Computed values

Al4SrBaO8 [No. 162]
functional: hybrid DFT (HSE06)
calculated least direct gap: 6.19 eV
calculated band gap with spin-orbit coupling: 6.17 eV

NbGaO4 [No. 30]
functional: hybrid DFT (HSE06)
calculated least direct gap: 4.80 eV
calculated band gap with spin-orbit coupling: 4.67 eV

In2CaAs2 [No. 194]
functional: hybrid DFT (HSE06)
calculated least direct gap: 0.56 eV
calculated band gap with spin-orbit coupling: 0.55 eV

AcPm2Rb3Se6 [No. 12]
functional: hybrid DFT (HSE06)
remark: 4f levels left out
calculated least direct gap: 3.20 eV
calculated band gap with spin-orbit coupling: 2.72 eV
calculated least direct gap with spin-orbit coupling: 3.13 eV

TiNaF4 [No. 60]
functional: hybrid DFT (HSE06)
calculated least direct gap: 3.64 eV

BaYCuCoO5 [P4mm]
functional: r2SCAN+U
calculated least direct gap: 1.58 eV

Cs2S [Pnma]
functional: hybrid DFT (HSE06)
calculated least direct gap: 3.30 eV
calculated band gap with spin-orbit coupling: 3.26 eV

CdAgBr3 [No. 11]
functional: hybrid DFT (HSE06)
calculated least direct gap: 2.78 eV
calculated band gap with spin-orbit coupling: 2.65 eV

C5H5CuN3O5 [Pnma]
functional: hybrid DFT (HSE06)
calculated least direct gap: 3.79 eV

AmK3F8 [No. 139]
functional: hybrid DFT (HSE06)
calculated least direct gap: 2.51 eV

BiGaPd2Ti2 [No. 122]
functional: hybrid DFT (HSE06)
calculated least direct gap: 0.69 eV
calculated band gap with spin-orbit coupling: 0.67 eV
calculated least direct gap with spin-orbit coupling: 0.67 eV

CrO3 [P21/c]
functional: hybrid DFT (HSE06)
calculated least direct gap: 3.15 eV
calculated band gap with spin-orbit coupling: 3.14 eV
lab value: CrO3 (Ama2): optical gap = 2.0 eV (crystalline); CrO3 (phase not stated): optical gap = 2.0 eV (crystalline phase)

InBr [No. 63]
functional: hybrid DFT (HSE06)
calculated least direct gap: 1.68 eV
calculated band gap with spin-orbit coupling: 1.18 eV
lab value: smallest direct gap = 2.33 eV (2 K, polarised reflection), band gap = 2.13 eV (an indirect exciton gap, at 2 K, by wavelength-modulated absorption, on a single crystal)

C16H12F3NO3 [No. 2]
functional: r2SCAN+rVV10
calculated least direct gap: 2.31 eV

RuGa2 [Fddd]
functional: GW (G0W0@HSE06)
calculated least direct gap: 1.42 eV
quasiparticle weight at valence top: 0.81
quasiparticle weight at conduction bottom: 0.75
calculated least direct gap with spin-orbit coupling: 1.43 eV

MoCs2Br2F4 [No. 139]
functional: hybrid DFT (HSE06)
calculated least direct gap: 2.50 eV

Sr2GaGeP [P21/m]
functional: hybrid DFT (HSE06)
calculated least direct gap: 0.88 eV
calculated band gap with spin-orbit coupling: 0.39 eV

Tl3LaTm2Se6 [C2/m]
functional: hybrid DFT (HSE06)
remark: 4f levels left out
calculated least direct gap: 2.08 eV
calculated band gap with spin-orbit coupling: 1.71 eV
calculated least direct gap with spin-orbit coupling: 1.94 eV

Cu2SrSe2 [No. 139]
functional: hybrid DFT (HSE06)
calculated least direct gap: 1.83 eV
calculated band gap with spin-orbit coupling: 1.82 eV

CdRbAsCl6 [No. 149]
functional: hybrid DFT (HSE06)
calculated least direct gap: 4.50 eV
calculated band gap with spin-orbit coupling: 4.37 eV

Au2SrF8 [No. 82]
functional: hybrid DFT (HSE06)
calculated least direct gap: 4.72 eV
calculated band gap with spin-orbit coupling: 4.53 eV
calculated least direct gap with spin-orbit coupling: 4.53 eV

AgYPbS3 [No. 12]
functional: hybrid DFT (HSE06)
calculated least direct gap: 2.00 eV
calculated band gap with spin-orbit coupling: 1.77 eV
calculated least direct gap with spin-orbit coupling: 1.78 eV

GdSbI6 [C2]
functional: r2SCAN+rVV10
calculated least direct gap: 2.30 eV
calculated band gap with spin-orbit coupling: 1.95 eV

TeSe2 [P1]
functional: hybrid DFT (HSE06)
calculated least direct gap: 1.14 eV
calculated band gap with spin-orbit coupling: 0.98 eV
calculated least direct gap with spin-orbit coupling: 1.00 eV